When MoGa4Cd3O12 [#206] is calculated with HSE, the theoretical E_g^dir is 2.94 eV.
We ran HSE on Tl2GeI4 [#18] and found that its theoretical E_g^dir is 2.92 eV.
When TiPN3 [#12] is calculated with HSE, the theoretical E_g^dir is 1.77 eV.
We ran HSE on Bi2AgNaS4 [#10] and found that its theoretical E_g^dir is 2.02 eV.
When hexagonal calcium monoaluminate is calculated with r²SCAN, the theoretical E_g^dir is 4.97 eV.
We ran GGA-PBEsol on scheelite-type lutetium vanadate [#88] and found that its theoretical E_g^dir is 2.55 eV. As measured, LuVO4 (I41/amd) has a band gap of 3.76 eV (optical absorption).
When BiSbO3 [#160] is calculated with HSE, the theoretical E_g^dir is 2.43 eV, the density is 5.54 g/cm^3 and the decomposition energy ΔE_d (compound minus competing phases) is 153 meV per atom.
We ran HSE on SnPtTe [#29] and found that its theoretical E_g^dir is 0.37 eV.
When RbIO3 (rubidium iodate) [#160] is calculated with r²SCAN, the theoretical E_g^dir is 3.27 eV. Experiment gives it an optical gap of 4.0 eV (at an unstated temperature).
When InAlSiO4 [P63] is calculated with HSE, the theoretical E_g^dir is 4.60 eV, the density is 3.64 g/cm^3 and the decomposition energy ΔE_d (compound minus competing phases) is 73 meV per atom.
When ZnBeCaAs2 [#156] is calculated with r²SCAN, the theoretical E_g^dir is 1.55 eV.
When Tl2Ge2Se5 [C2/c] is calculated with HSE, the theoretical E_g^dir is 2.24 eV.